Al2BaS4 (I422) / HISS / volume per atom: 25.5 Å³/atom
Cl2HTl (R-3m) / DFT-r2SCAN / unit-cell parameter a: 5.011 Å / length of lattice vector c: 18.12 Å / D_calc: 3.493 g/cm^3 / avg. NN distance rNN: 1.976 Å
Sr3ZnN2O (P4/mmm) / revM06 / computed Eg: 3.21 eV
AlLa2NSr (P4/mmm) / DFT-HSE06 / B0: 61 GPa
BaCd2F8Sr (Cm) / SevenNet-l3i5 (machine-learned potential) / maximum zone-centre phonon frequency ω_max of the modelled cell: 426.8 1/cm
In4N5Sc (I4/m) / DFT-HSE06 / computed Eg: 1.72 eV
Al4NbW3 (Pm), using the Ti3NbAl4 cell parameters / DFT-HSE06 / electronic density of states near the Fermi level (within about 0.2 eV): 0.384 states/eV per atom
AuCuGa2Se4 (I-4) / SevenNet-l3i5 (machine-learned potential) / B0: 57 GPa
Ca2HgS4Zn (R3m) / DFT-r2SCAN / D_calc: 3.701 g/cm^3 / avg. NN distance rNN: 2.530 Å / unit-cell parameter a: 4.179 Å / length of lattice vector c: 42.21 Å / avg. NN distance at the Ca site (4 neighbors): 2.670 Å
AlCa2LaN (P4/mmm) / MS0 / electronic density of states near the Fermi level (within about 0.2 eV): 0.683 states/eV per atom
OSZn2 (Pm) / DFT-HSE06 / formation energy: -1.17 eV per atom
IrKO6Rb2 (Fm-3m) / DFT-HSE06 / computed smallest direct gap: 1.435 eV / median photon energy hν for optical transitions: 3.008 eV
CaSnZn (C2/m) / DFT-PBEsol / polycrystalline longitudinal sound velocity: 4.045 km/s / transverse acoustic velocity vT in polycrystalline form: 2.264 km/s / ΘD (elastic): 262.9 K
Ge8PbSn3 (P3m1) / DFT-r2SCAN / unit-cell parameter a: 4.238 Å / length of lattice vector c: 21.04 Å / D_calc: 5.808 g/cm^3 / avg. NN distance rNN: 2.569 Å / min. Sn–1NN distance: 2.618 Å / longest Sn bond length in the first coordination shell: 2.675 Å
Ca2O4Sn (Pbam) / DFT-PBEsol / volume per atom: 12.9 Å³/atom; vs expt.: volume 13.02 Å³/atom (diffraction)
AlMo6Sn (Pm-3) / PET-OMAD-S (machine-learned potential) / transverse acoustic velocity vT in polycrystalline form: 3.596 km/s / ΘD (elastic): 476.9 K